When As1 F1 O1 (Pna21) is calculated with revPBE0, the computed energy band gap is 6.28 eV.

When Al1 B1 N2 (Pm) (+1.2% biaxial strain parallel to (100)) is calculated with DFT-HSE06, the computed energy band gap is 2.63 eV.

When In1 Te1 (Pnnm) is calculated with DFT-PBEsol, the computed energy band gap is 0.00 eV. When In1 Te1 (tetragonal TlSe-type, I4/mcm) is measured, the band gap is 0.4 eV (77 K, scanning tunnelling spectroscopy).

We ran DFT-PBEsol on Hf1 O10 Ta2 W1 (P4) (in the HfV2WO10 lattice) and found that its computed energy band gap is 1.62 eV.

We ran DFT (LDA) on CaTl2Br4 (C2/m) and found that its computed energy band gap is 2.90 eV.

When SrSi2-type BaSi2 is calculated with DFT-HSE06, the computed energy band gap is 0.37 eV. In the lab, BaSi2 (Pnma) shows a band gap of 1.24 eV (diffuse reflectance).

When Ag1 Cd2 Ga1 Te4 (I-42m) (ε_biax = +1% in the (001) plane, all other strains zero) is calculated with MS1, the computed energy band gap is 0.58 eV.

When Fe3 Pt1 (R-3m) is calculated with DFT-r2SCAN, the computed energy band gap is 0.00 eV.